Calculated properties

crystal	space group	system	theory	volume [Å3/atom]	measured
monoclinic Ni₃Gd₄C₅	No. 12	-	PBE+U	15.2	-
cubic AgLa	No. 221	-	PET-OMAD-S (machine-learned potential)	26.7	volume 26.58 Å³/atom (diffraction)
monoclinic PtIrGeSi	No. 6	-	PET-OMAD-S (machine-learned potential)	15.1	-
CuCdGaO3	P3m1	at 4 GPa	PET-MAD-S 1.6 (machine-learned potential)	10.7	-
Mn	Im-3m	at 3 GPa	GGA-PBEsol	10.4	Mn (I-43m) at ambient pressure: volume 12.20 Å³/atom (diffraction)
Rb2Cr2O7	C2/c	-	LDA	16.1	volume 17.69 Å³/atom (diffraction)
cubic perovskite MoBaO₃	-	-	GGA-PBEsol	13.0	-
SnGe3	P-3m1	+1.6% biaxial strain in the (0001) plane	LDA	25.2	-
4H-ZnS	P63mc	-1.5% biaxial strain in the (0001) plane	GGA-PBE	19.8	unstrained ZnS (4-layer polytype, P63mc): volume 19.81 Å³/atom (diffraction)
GaSnN2	R-3m	at 7.5 GPa	r²SCAN	11.4	-
tetragonal CoYF₆	No. 132	-	PBE+U	12.3	-
cubic ZrMgK₂O₄	No. 216	-	MACE-MPA-0 (machine-learned potential)	22.9	-